ZnV2O6 (space group C2), neutral Zn vacancy, 36-atom cell; AM05; calculated widest DOS gap near the Fermi level E_F: 2.566 eV; calculated HOMO-LUMO gap: 0.000 eV; vs expt.: ZnV2O6 (C2): optical gap 2.09 eV (from a Tauc plot for an indirect gap, at an unstated temperature, by diffuse reflectance, on a powder)
MgTe (magnesium telluride) (space group Cmc2₁), +1.5% biaxial strain in the (101̄0) plane; vdW-DF-cx; calculated widest DOS gap near the Fermi level E_F: 2.432 eV; calculated HOMO-LUMO gap: 2.432 eV; vs expt.: unstrained MgTe (zincblende, F-43m): band gap 3.4 eV (direct, low temperature)
SnGeSi2O8 (space group Cmmm), neutral Si vacancy, 24-atom cell; BLYP+D3; calculated widest DOS gap near the Fermi level E_F: 2.096 eV; calculated HOMO-LUMO gap: 0.000 eV
CdSbS2Cl (space group Pnma), Se substituting for Cl, 25% Se; HSE06+D3(BJ); calculated widest DOS gap near the Fermi level E_F: 1.413 eV; calculated HOMO-LUMO gap: 0.000 eV; total magnetic moment per cell: 1 μ_B; maximum site-projected spin moment: 0.540 μ_B